DFT results

As measured, NbCsO3 (P21/c) has a volume of 18.67 Å³/atom (diffraction). According to MACE-MPA-0 (machine-learned potential), NbCsO3 (#99) has a volume of 19.3 Å³ per atom.